Calculated properties

Q: What does BLYP give for Na$_2$In$_3$Cl$_5$ (C2/m, no. 12)?
A: The volume is 31.0 Å³ per atom.

Task: estimate the PET-OMAD-S (machine-learned potential) result for MgZr$_3$N (Pmmm, no. 47) (-1.2% biaxial strain in the (100) plane).
Answer: lowest optical phonon at the zone centre (negative if imaginary) 137.6 cm⁻¹

Task: estimate the PET-OMat-S (machine-learned potential) result for Ti$_2$HfZn (I4/mmm, no. 139) (remark: without LO-TO splitting).
Answer: highest zone-center phonon 252 cm⁻¹

Task: estimate the PBEsol result for Hg2STe (P-4m2) (+1% biaxial strain in the (001) plane).
Answer: lowest optical phonon at the zone centre (negative if imaginary) 20.14 cm⁻¹

Q: What does r2SCAN+SOC give for CsSnTeS$_2$ (P1, no. 1)?
A: The formation energy is -0.74 eV per atom.

Q: What does HSE06 give for BaPdPbSi$_2$ (I4mm, no. 107) (on the lattice of BaPdGeSi2) (remark: without LO-TO splitting)?
A: The highest zone-center phonon is 334 cm⁻¹.

Q: What does PBEsol+SOC give for CuAu-type In$_{0.5}$Ga$_{0.5}$As (+3% uniaxial strain along [001])?
A: The calculated band gap is 0.00 eV.
Measurements on unstrained In0.5Ga0.5As (alloy, F-43m) find a band gap of 0.81 eV.

Task: estimate the r2SCAN result for Nb$_4$Ir$_4$Ga$_2$BiSb (I-4, no. 82).
Answer: hole mass (harmonic mean over directions) 0.459 m_e

Q: What does HSE06 give for Rb$_4$HClBr$_2$ (P2/m, no. 10)?
A: The calculated smallest direct gap is 4.685 eV, the shear modulus (Hill average) is 7.01 GPa, the Young's modulus (Hill average) is 17.73 GPa, the Poisson's ratio (Hill average) is 0.265, the longitudinal speed of sound in a polycrystal is 2.721 km/s and the transverse speed of sound in a polycrystal is 1.538 km/s.

Q: What does LDA give for ordered Cd$_{0.5}$Zn$_{0.5}$Se (P-4m2, no. 115) (-2% biaxial strain in the (001) plane)?
A: The energy relative to the unstrained cell is 3.946 meV/atom and the mean in-plane stress, positive in tension is -1.339 GPa.

Task: estimate the r2SCAN result for Ra$_2$SrSeS$_2$ (C2/c, no. 15).
Answer: volume 34.7 Å³ per atom

Task: estimate the HLE17 result for AgInGeSe4 (I-4).
Answer: calculated smallest direct gap 1.447 eV

Q: What does HSE06 give for Y$_2$Cu$_2$In (Immm, no. 71)?
A: The lowest optical phonon at the zone centre (negative if imaginary) is 99.09 cm⁻¹.

Task: estimate the PBEsol result for TiWVC$_3$ (P3m1, no. 156) (+0.5% biaxial strain in the (10-10) plane).
Answer: lowest optical phonon at the zone centre (negative if imaginary) 115.0 cm⁻¹

Q: What does HSE06 give for Sn$_4$CdPbS$_2$Te$_4$ (Cm, no. 8)?
A: The calculated smallest direct gap is 0.771 eV.

Task: estimate the PBEsol result for MgCd$_2$Se$_2$Te (Cm, no. 8).
Answer: calculated band gap 0.93 eV

Task: estimate the r2SCAN result for FeIr$_7$ (Fm-3m, no. 225) (remark: not the ground state; without LO-TO splitting).
Answer: highest zone-center phonon 212 cm⁻¹

Q: What does r2SCAN give for BaGaAlS$_4$ (P4/nbm, no. 125)?
A: The lowest optical phonon at the zone centre (negative if imaginary) is 39.08 cm⁻¹, the mean lattice thermal conductivity at 300 K is 4.211 W/(m K), the lattice thermal conductivity across the c axis at 300 K is 2.298 W/(m K), the lattice thermal conductivity along the c axis at 300 K is 8.037 W/(m K) and the mean lattice thermal conductivity at 300 K with a single isotope of each element is 4.246 W/(m K).

Task: estimate the r2SCAN result for MgSiO$_3$ (R32, no. 155).
Answer: volume 8.6 Å³ per atom
In experiments on MgSiO3 (Pbca), the volume is 10.39 Å³/atom (diffraction).

Task: estimate the MACE-MPA-0 (machine-learned potential) result for BaAuSi$_2$P$_3$ (P2$_1$/m, no. 11).
Answer: lowest optical phonon at the zone centre (negative if imaginary) 30.26 cm⁻¹

Q: What does SevenNet-l3i5 (machine-learned potential) give for ZnHfO$_3$ (R3c, no. 161)?
A: The volume is 11.9 Å³ per atom.

Q: What does PET-OMat-S (machine-learned potential) give for V2NbC2 (C2/c)?
A: The formation energy is -0.50 eV per atom.

Task: estimate the PBEsol result for NiCu$_5$ (P-6m2, no. 187).
Answer: volume 11.1 Å³ per atom

Q: What does M06 give for Ir$_4$As$_4$Se$_3$S (R3, no. 146)?
A: The calculated smallest direct gap is 3.599 eV.

Q: What does HSE06 give for Cu$_3$Sn$_4$ (C2/m, no. 12) (+2.25% shear strain between [100] and [010])?
A: The density of states within about 0.2 eV of the Fermi level is 0.312 states/eV per atom, the energy relative to the unstrained cell is 0.841 meV/atom and the shear stress is 0.624 GPa.

Task: estimate the PBEsol result for BiPO$_4$ (Cmcm, no. 63) (at 8 GPa) (remark: without LO-TO splitting).
Answer: highest zone-center phonon 1070 cm⁻¹
Measurements on BiPO4 (P21/c) at ambient pressure find a highest zone-centre phonon of 1076 cm⁻¹ (FTIR of powder).

Q: What does PBEsol give for Mg$_4$SSe$_2$Te (Pmm2, no. 25)?
A: The static dielectric constant is 7.5.

Task: estimate the LDA result for SnPb$_2$SSe$_2$ (P-3m1, no. 164).
Answer: formation energy -0.59 eV per atom

Task: estimate the r2SCAN result for Ga$_3$P$_2$As (Imm2, no. 44).
Answer: volume 21.0 Å³ per atom

Task: estimate the PBEsol result for Rb2In2SiGe3O12 (P1) (remark: doubtful).
Answer: hole mass (harmonic mean over directions) 6.747 m_e

Task: estimate the HISS result for Heusler FeCo$_2$Ga.
Answer: density of states within about 0.2 eV of the Fermi level 0.417 states/eV per atom, spin polarisation near the Fermi level -49.01 % and largest spin moment on one atom 3.334 μB

Q: What does SevenNet-l3i5 (machine-learned potential) give for CaTi2Ir2 (I4/mmm) (at 2.5 GPa)?
A: The lowest optical phonon at the zone centre (negative if imaginary) is 76.02 cm⁻¹.